| Formula | Space group | Case | Method | Result | experiment |
|---|---|---|---|---|---|
| O₂Sn | C222₁ | - | DFT-r2SCAN | min. optical phonon freq. at Γ (imag. as negative) -61.91 1/cm; ε_∞ (isotropic average) 2.733; polarization-averaged long-wavelength refractive index 1.653 | O2Sn (P42/mnm): electronic permittivity 4.05 (average over crystal directions); O2Sn (tetragonal, P42/mnm): refractive index 1.996 (at 589 nm) |
| Heusler FeCo2In | Fm-3m | at 9 GPa | DFT-PBEsol | min. optical phonon freq. at Γ (imag. as negative) 199.2 1/cm | - |
| AsBa₂O₆V | Amm2 | - | MACE-MPA-0 (machine-learned potential) | min. optical phonon freq. at Γ (imag. as negative) 46.26 1/cm | - |
| IrO₂ | P4₂/mnm | (110) plane strained biaxially by +0.5% | MACE-MPA-0 (machine-learned potential) | min. optical phonon freq. at Γ (imag. as negative) 137.9 1/cm | - |
| PbHgS2 | P-4m2 | - | PET-OMat-S (machine-learned potential) | min. optical phonon freq. at Γ (imag. as negative) 25.63 1/cm | - |
| ZnGeN2 | R3m | - | PBE+D3(BJ) | min. optical phonon freq. at Γ (imag. as negative) 117.5 1/cm | - |
| Cd2HgTe3 | I-4m2 | -2.4% biaxial strain in the (001) plane | DFT-r2SCAN | min. optical phonon freq. at Γ (imag. as negative) 22.01 1/cm | - |
| NaYGe2O6 | P4/mmm | - | SevenNet-l3i5 (machine-learned potential) | min. optical phonon freq. at Γ (imag. as negative) 58.03 1/cm | - |
| sinoite (N₂OSi₂) | - | - | DFT-PBEsol | min. optical phonon freq. at Γ (imag. as negative) 175.4 1/cm; ε_∞ (isotropic average) 3.392; polarization-averaged long-wavelength refractive index 1.842 | refractive index 1.74 (at 589 nm, least principal value) |
| AlGe₂SbTe₅ | P3m1 | - | DFT (LDA) | min. optical phonon freq. at Γ (imag. as negative) 12.49 1/cm | - |
| B₂NP | P3m1 | [0001] axis strained by +3%, remaining dimensions unchanged | GFN1-xTB (tight binding) | min. optical phonon freq. at Γ (imag. as negative) 274.7 1/cm | - |
| NbW3Se8 | P-6m2 | - | GFN1-xTB (tight binding) | min. optical phonon freq. at Γ (imag. as negative) 12.58 1/cm | - |
| C₈PbSi₇ | P3m1 | - | SevenNet-0 (machine-learned potential) | min. optical phonon freq. at Γ (imag. as negative) 57.96 1/cm | - |
| C₅Si₄Sn | Imm2 | - | GFN1-xTB (tight binding) | min. optical phonon freq. at Γ (imag. as negative) 130.0 1/cm | - |
| Ge₂SSe | - | 2D sheet, uniaxial strain ε_yy = +0.5%, y in-plane and ⊥ shortest lattice vector | DFT-PBEsol | min. optical phonon freq. at Γ (imag. as negative) 77.02 1/cm | - |
| AgCu₂Ni | R3m | - | EAM (force field) | min. optical phonon freq. at Γ (imag. as negative) 53.60 1/cm | - |